## Cd2CoMn (space group #123)
PET-OMat-S (machine-learned potential) results
VRH shear modulus G: 27.67 GPa
VRH-averaged elastic modulus E: 75.37 GPa
C11: 111.8 GPa
C12: 104.1 GPa
C13: 66.15 GPa
C33: 125.2 GPa

## t-hafnium oxide, [001]–[110] shear strain: +1.5%
MS2 results
computed min. direct gap: 5.019 eV
lab value: unstrained HfO2 (monoclinic, P21/c): smallest direct gap = 5.61 eV (powder, 300 K, diffuse reflectance)

## NpFe2Si2 (space group I4/mmm), +3% biaxial strain in the (001) plane
LDA (VWN) results
net spin moment: 0.56 Bohr magnetons per atom

## HfSi5CGe5 (space group #156)
rev-vdW-DF2 results
near-Fermi-level density of states (DOS, window half-width ≈ 0.4 eV): 0.311 states/eV per atom

## C16H6S6 (space group #15), external pressure of 6 GPa
HSE06+D3(BJ) results
electron effective mass: 2.15 m₀

## Al3Ga5Sb8 (space group #38)
PET-OMAD-S (machine-learned potential) results
remark: without LO-TO splitting
ω_max(Γ): 322 1/cm

## SnPt2MoS8 (space group P2/m), on the lattice of SnPt2MoSe8
rev-vdW-DF2 results
near-Fermi-level density of states (DOS, window half-width ≈ 0.4 eV): 0.375 states/eV per atom

## GaZnAg2Pd4 (space group #123)
hybrid DFT (HSE06) results
remark: without LO-TO splitting
ω_max(Γ): 221 1/cm

## SnHf2 (space group #139), +3% isotropic strain within the (001) plane
DFT (PBEsol) results
remark: doubtful: the average over energy may be far from the value at the Fermi level itself, and can even change the other way
near-Fermi-level density of states (DOS, window half-width ≈ 0.2 eV): 0.571 states/eV per atom

## BiGaPt2Zr2 (space group #122), +2% isotropic strain within the (110) plane
PET-OMAD-S (machine-learned potential) results
volume: 21.4 A^3/atom

## Sn2SeTe, sheet
DFT (PBEsol) results
remark: doubtful
electron effective mass: 0.09 m₀

## triiron boride (space group #121), -3% isotropic strain within the (001) plane
DFT (PBEsol) results
near-Fermi-level density of states (DOS, window half-width ≈ 0.4 eV): 1.044 states/eV per atom
near-E_F spin polarization: 6.50 %
maximum site-projected spin moment: 1.708 Bohr magnetons
strain energy: 26.11 meV per atom
mean biaxial stress (tension positive): -15.53 GPa

## Zr2CrMnCo2 (space group Cmcm)
DFT (PBEsol) results
remark: doubtful
bulk modulus: 181 GPa

## Nb2Se5 (space group Pmmn)
r²SCAN+rVV10 results
volume: 31.8 A^3/atom

## Ir2CoPt (space group P4mm), spins 90° spiral
hybrid DFT (HSE06) results
net spin moment: 0.00 Bohr magnetons per atom

## LiHfRhPb (space group F-43m)
DFT (PBEsol) results
bulk modulus: 130 GPa

## BaSrTe2O8 (space group P-3m1)
DFT (PBEsol) results
formation energy: -1.71 eV per atom

## zinc sulfide (space group #63)
hybrid DFT (HSE06) results
computed E_g: 1.25 eV
lab value: ZnS (cubic, F-43m): band gap = 3.67 eV (298 K)

## FeBaTeO6 (space group #149)
DFT (PBEsol) results
formation energy: -1.74 eV per atom

## copper aluminum ditelluride (space group #122), +1.5% isotropic strain within the (001) plane
DFT (PBEsol) results
hole effective mass (harmonic mean over directions): 0.229 m₀
strain energy: 2.481 meV per atom
mean biaxial stress (tension positive): 1.004 GPa

## Fe2La2O3S2 (space group #139), uniaxially strained by -1.2% along [110]
PET-OMat-S (machine-learned potential) results
strain energy: 1.175 meV per atom
axial stress under uniaxial loading (tensile positive): -1.836 GPa

## GaCo3Fe2 (space group #164)
DFT (r2SCAN) results
remark: doubtful: it includes the strain energy of another functional's geometry
formation energy: -0.26 eV per atom

## ScBi2SbTe6 (space group #6)
rVV10 results
hole effective mass (harmonic mean over directions): 0.169 m₀

## FePt2Ni (space group P4/mmm), +1.5% biaxial strain in the (001) plane
WC results
net spin moment: 1.21 Bohr magnetons per atom